crystal & space group & theory & result & measured \\
\hline
La3InO6 & Cmc21 & DD-r2SCANH with spin-orbit coupling & difference between the lowest direct and fundamental band gaps (E$_{dir}$ − E$_g$) in DD-r2SCANH 0.16 eV & - \\
1T-SiTe$_2$ & P$\bar{3}$m1 & vdW-DF3-opt2 & density ρ 5.74 g/cm³; energy relative to competing phases 68 meV atom⁻¹; D(E$_F$) 0.56 per eV per atom & SiTe2 (phase not stated): density = 4.39 g/cm³ \\
B31 NiSi & - & r2SCAN meta-GGA & lowest principal value of ρ$_e$-ph at 300 K from the r2SCAN functional 8.71 μΩ·cm; ratio of the largest to the smallest principal resistivity calculated with r2SCAN 1.08; ρ$_{ph}$(77 K) from Ziman's formula with r2SCAN 1.00 μΩ·cm; temperature coefficient of the phonon-limited resistivity at 300 K in r2SCAN 0.392 % per K; Drude mean free time of electrons at 300 K from the r2SCAN functional 18.3 fs; plasma energy ħω_p (r2SCAN) 5.41 eV & plasma energy = 3.8 eV (Drude fit to optical constants) \\
Zr4GaP & P4/mcc & isotropic Eliashberg theory in r2SCAN & superconducting critical temperature T$_c$ from the isotropic Eliashberg equations 0.0 K & - \\